Simulation summary

[WC] CoNi4Cu5 in C2/m, (100) surface, 18.6 Å film (remark: doubtful: it includes the strain energy of another functional's geometry): surface energy γ = 2.63 J/m²
[PET-OMat-S (machine-learned potential)] In2GaSbP2 in C2/m: average volume per atom = 22.2 A^3/atom
[GGA-PBEsol] La2RhSn4 in Amm2, (010) surface, film 9.2 angstroms in thickness: electronic density of states near the Fermi level (within about 0.2 eV) = 0.559 states/eV per atom
[HSE] VTaO4 in P2/c, neutral oxygen vacancy (Vac_O) (next to 1 Ta and 2 V), 24-atom supercell, elemental reference states: formation enthalpy = 6.25 eV
[MACE-MPA-0 (machine-learned potential)] Heusler Co2MnGa, substitutional titanium impurity at the cobalt site (TiCo), sublattice concentration 1/16: substitution energy E_sub = 0.15 eV
[HSE] orthorhombic CsMnO4: cell length a = 10.12 Å, cell parameter along the b axis = 5.965 Å, c-axis lattice parameter = 8.107 Å, calculated density = 3.418 g/cc, mean nearest-neighbour (NN) spacing = 1.846 Å, minimum interatomic distance = 1.577 Å [measured: a = 10.063, b = 5.801, c = 7.944 Å (diffraction, on the paper's own axes), density = 3.507 g/cm³]
[r²SCAN] TiRhZn in P-3m1, substitutional hafnium impurity at the titanium site (HfTi), sublattice concentration 1/12: cell length a = 4.377 Å, c-axis lattice parameter = 5.269 Å, mean dopant-site bond length (CN = 14) = 2.895 Å, atomic volume change ΔΩ/Ω0 = 1.100 %
[v2-sregTM] Hf3Co2Cu in P4/mmm, (110) surface, film 8.9 angstroms in thickness: work function Φ = 4.01 eV
[PET-OMat-S (machine-learned potential)] Rh2Ni2AsP in P4mm: elastic constant C44 = 70.78 GPa, Poisson's ratio (Hill) = 0.341, polycrystalline longitudinal elastic wave velocity vl = 5.729 km s⁻¹, transverse wave speed cT in a polycrystalline solid = 2.815 km s⁻¹, ΘD (elastic) = 403.0 K
[r²SCAN] CaYAuAg in F-43m, (110) surface, film 10.1 angstroms in thickness: electronic density of states near the Fermi level (within about 0.2 eV) = 0.741 states/eV per atom
[HSE12s+SOC] In2Ga2AlAs5 in I-4m2, (100) surface, film 8.2 angstroms in thickness: calculated VBM–CBM gap = 1.55 eV
[PET-OMAD-S (machine-learned potential)] C40 TiSi2 in P6222, (0001) surface, film 4.4 angstroms in thickness: surface energy γ = 1.91 J/m²
[PET-OMAD-S (machine-learned potential)] Ti2HfMoC4 in C2/m: frequency of the lowest Γ-point optical mode (negative values denote imaginary frequencies) = 145.9 1/cm
[BEEF-vdW] Ta3Sn in Pm-3n: electronic density of states near the Fermi level (within about 0.4 eV) = 0.995 states/eV per atom
[OFR2] NbSe2 in P-6m2, La substituting for Nb (site 1 of 3), 1 in 12 (remark: doubtful: it includes the strain energy of another functional's geometry): substitution energy E_sub = 0.19 eV
[PET-MAD-S 1.6 (machine-learned potential)] TaZn3 in P63/mmc, (0001) surface, film 11.1 angstroms in thickness: surface energy γ = 1.83 J/m²
[r²SCAN] TaNb2C2 in R-3m, substitutional molybdenum impurity at the niobium site (MoNb), sublattice concentration 1/14: electronic density of states near the Fermi level (within about 0.4 eV) = 0.400 states/eV per atom
[PET-OMAD-S (machine-learned potential)] Zn2Hg2STe3 in Cm: average volume per atom = 28.8 A^3/atom
[r²SCAN] V8AlGe2 in C2/m: minimum interatomic distance = 2.454 Å
[GGA-PBEsol] TaVSi in P4/nmm, (100) surface, film 15.8 angstroms in thickness: electronic density of states near the Fermi level (within about 0.2 eV) = 0.686 states/eV per atom
[WC] MnZnGa2 in P4/mmm: electronic density of states near the Fermi level (within about 0.4 eV) = 0.315 states/eV per atom, maximum site-projected spin moment = 3.148 μ_B
[MACE-MPA-0 (machine-learned potential)] Co3Pd2 in P63/mmc: elastic constant C44 = 68.57 GPa, Poisson's ratio (Hill) = 0.298
[HSE] Cs4Cl3Br in Cmmm, substitutional selenium impurity at the chlorine site (SeCl) (site 2 of 2), sublattice concentration 1/12: cell length a = 10.08 Å, cell parameter along the b axis = 14.29 Å, c-axis lattice parameter = 5.067 Å, mean dopant-site bond length (CN = 6) = 3.684 Å, atomic volume change ΔΩ/Ω0 = 1.115 %
[r²SCAN] Co2AgAl3 in P4/mmm, neutral aluminum vacancy (VAl) (8-fold site), simulation box of 24 atoms: electronic density of states near the Fermi level (within about 0.4 eV) = 0.347 states/eV per atom